First-principles data

Experiment gives Mg2As2O7 (C2/m) a volume of 11.77 Å³/atom (diffraction). We ran PBEsol on thortveitite-type Mg2As2O7 (space group C2/m) and found that its volume is 12 Å³ per atom.

When WSeTe (space group Cm) (+1.6% (001) biaxial strain) is calculated with rVV10, the volume is 25 Å³ per atom.

We ran LDA on Sn2NF (space group Pmn21) (-3% uniaxial strain parallel to [100]) and found that its volume is 17 Å³ per atom.

When BiNiO3 (space group R3c) (-0.8% (0001) biaxial strain) is calculated with MACE-MPA-0 (machine-learned potential) (remark: doubtful: it relaxed to a cell whose proportions differ from the given one's by over 8%), the volume is 13 Å³ per atom.

We ran PBE on WMoN2 (space group Imm2) (+2.4% (001) biaxial strain) and found that its volume is 11 Å³ per atom.

We ran PBE+D3(BJ) on NbWSSe3 (space group P3m1) (+0.5% (0001) biaxial strain) and found that its volume is 20 Å³ per atom.

When MgNiZn (space group Imma) (P = 3 GPa) is calculated with PET-OMat-S (machine-learned potential), the volume is 14 Å³ per atom.

When Ru3Ir5 (space group Amm2) (+1.2% (001) biaxial strain) is calculated with PBEsol, the volume is 14 Å³ per atom.